Computed values

formula, space group, system, theory, remark, result, measured
Rb2AsOF5, I4mm, "(100) surface, 11.8 Å film", SevenNet-0 (machine-learned potential), -, surface formation energy 0.15 J m-2, -
HfTaSnS6, P3m1, "F substituting for S (site 3 of 6), 1 in 24", r2SCAN+D3(BJ), -, unit-cell parameter a 3.544 Å; lattice parameter c 17.67 Å; average bond length at the dopant site (3 nearest neighbors) 2.331 Å; lattice volume change on a per-atom basis -0.747 %, -
hexagonal lithium sulfide, "P63/mmc, no. 194", "(11-20) surface plane, 7.8 Å film", LDA, -, valence band maximum below the vacuum level 5.25 eV, -
LaCuGa, P31m, "neutral H interstitial, 27-atom cell", LDA, -, N(E) within ~0.4 eV of EF 0.566 states/eV per atom, -
tetragonal Al1 Zn3, "P4/mmm, no. 123", "(110) surface plane, 5.9 Å film", mBEEF, -, work function 4.58 eV, -
orthorhombic iron disilicide, -, "Au substituting for Fe (Au_Fe) (site 2 of 2), 1 in 8", PET-OMat-S (machine-learned potential), -, substitutional energy 2.78 eV, -
tetragonal In1 La1 Sc1, "P4/nmm, no. 129", "(100) surface plane, 9.4 Å film", MS-PBEl, -, work function 2.82 eV, -
BaAl4, I4/mmm, "Cd substituting for Al (5-fold site), under -1.5% of biaxial strain in the (001) plane, 1 in 20", PBEsol, -, unit-cell parameter a 4.442 Å; lattice parameter c 11.47 Å; average bond length at the dopant site (5 nearest neighbors) 2.734 Å; lattice volume change on a per-atom basis 0.915 %, -
Au2Ag3In2, C2/m, -, LDA, -, N(E) within ~0.2 eV of EF 0.281 states/eV per atom, -
trigonal Ag1 Co2 Cu3, "P3m1, no. 156", -, PET-OMat-S (machine-learned potential), -, E_f 0.14 eV/atom, -
orthorhombic Cu2 Pd1 Sn1, "Pmn21, no. 31", "neutral Pd antisite on the Cu site (Pd_Cu) (site 2 of 2), 32-atom cell", r2SCAN, -, N(E) within ~0.4 eV of EF 0.345 states/eV per atom, -
Ga2Si2O7, P21/c, "Al substituting for Ga, 1 in 8", HSE06, -, unit-cell parameter a 4.745 Å; b lattice parameter 9.411 Å; lattice parameter c 5.537 Å; average bond length at the dopant site (5 nearest neighbors) 1.873 Å; lattice volume change on a per-atom basis -0.655 %, -
tetragonal Al4 Ga1 Ir1, "I41/amd, no. 141", "(010) surface plane, 6.3 Å film", PBEsol, -, work function 4.56 eV, -
WSb2S, C2/m, "(010) surface, 7.9 Å film", vdW-DF3-opt1, doubtful: it includes the strain energy of another functional's geometry, surface formation energy 1.08 J m-2, -
Mg3Zr4, P63/m, "(0001) surface, 9.9 Å film", HSE06, -, work function 4.05 eV, -
rhombohedral Cd1 O3 Pb1, "R-3, no. 148", "P substituting for O (P_O), 1 in 18", r2SCAN, -, total spin moment per cell 1.04 Bohr magnetons; largest atomic spin magnetic moment 0.556 Bohr magnetons, -
hexagonal Ag5 La1, "P6/mmm, no. 191", "Cu substituting for Ag (Cu_Ag) (6-fold site), 1 in 30", HSE06, -, N(E) within ~0.4 eV of EF 0.499 states/eV per atom, -
tetragonal In1 Mg1 Pt2, "I4/mmm, no. 139", "neutral Pt antisite on the Mg site (Pt_Mg), 32-atom cell", r2SCAN+SOC, -, N(E) within ~0.4 eV of EF 0.263 states/eV per atom, -
tetragonal Ba2 Ga1 Pd1 Rh1, "P4/nmm, no. 129", "(100) surface plane, 8.9 Å film", vdW-DF2, -, work function 2.20 eV, -
rhombohedral Al4 Cu1 Ni2, "R-3m, no. 166", "(11-20) surface plane, 8.1 Å film", rMS-RPBEl, -, N(E) within ~0.2 eV of EF 0.454 states/eV per atom, -
orthorhombic Ce1 In4 Pd1, "Cmcm, no. 63", -, PBEsol, -, unit-cell parameter a 4.512 Å; b lattice parameter 16.80 Å; lattice parameter c 7.180 Å; ρ 8.613 g/cc; mean distance to the closest neighbouring atom 2.795 Å; minimum nearest-neighbour distance 2.626 Å, "a = 4.535, b = 16.856, c = 7.308 Å (single crystal, single-crystal X-ray diffraction, on the paper's own axes)"
rhombohedral As1 In6 N1 P4, "R3, no. 146", "neutral As antisite on the In site (As_In) (site 1 of 4), 24-atom cell, from the pure elements", SevenNet-0+D3(BJ) (machine-learned potential), -, E_f 0.55 eV, -
orthorhombic Mo3 Se8 V1, "Pmm2, no. 25", "S substituting for Se (S_Se) (site 2 of 4), 3.12% S", r2SCAN+D3(BJ), -, N(E) within ~0.4 eV of EF 0.330 states/eV per atom, -
TiW2Mn, F-43m, "(110) surface, 6.5 Å film", r2SCAN, doubtful, net spin moment 0.59 μ_B/atom, -